| crystal | space group | case | method | result | measured |
|---|---|---|---|---|---|
| BrCl₁₄P₃ | I4/m | uniaxial strain ∥ [110]: -3% | hybrid DFT (HSE06) | cell volume per atom 28.3 Å3/atom | - |
| RbBiS2 | R3m | - | hybrid DFT (HSE06) | calculated band gap Eg 1.97 eV | RbBiS2 (R-3m): band gap 1.36 eV (300 K, thermal gap) |